Simulation summary

rhombohedral zinc chloride [R-3m, no. 166]; rev-vdW-DF2; volume: 21.2 Å³/atom; vs observed: ZnCl2 (P21/c): volume 25.10 Å³/atom (diffraction)
tetragonal CaSrSn2O6 [I-42m, no. 121]; r²SCAN+rVV10; volume: 12.8 Å³/atom
ScAlN2 [R-3m]; TPSS; volume: 9.9 Å³/atom
monoclinic Ta2Nb3As5 [C2/m, no. 12]; GGA-PBEsol; volume: 18.5 Å³/atom
SiGe [P63/mmc], +1.2% uniaxial strain along [11-20]; GFN1-xTB (tight binding); volume: 23.3 Å³/atom
hexagonal Pd6GeSi2 [P-62m, no. 189], (0001) in-plane biaxial strain of +3%; GGA-PBEsol; volume: 14.2 Å³/atom
half-Heusler LaPtBi [F-43m]; GGA-PBEsol; volume: 26.9 Å³/atom
monoclinic MgH4ZnO4 [P2/m, no. 10], (100) in-plane biaxial strain of -2.4%; PBE+D4; volume: 8.0 Å³/atom
orthorhombic Cd5SSe3Te [Imm2, no. 44]; r²SCAN+rVV10; volume: 28.8 Å³/atom
SnSi3C2Ge2 [P3m1]; revPBE+D3(BJ); volume: 16.7 Å³/atom
tetragonal InRuSn4 [I4/mcm, no. 140]; GGA-PBE; volume: 24.0 Å³/atom
orthorhombic aluminum niobate [Pbcn, no. 60], (001) in-plane biaxial strain of +2.4%; r²SCAN; volume: 10.3 Å³/atom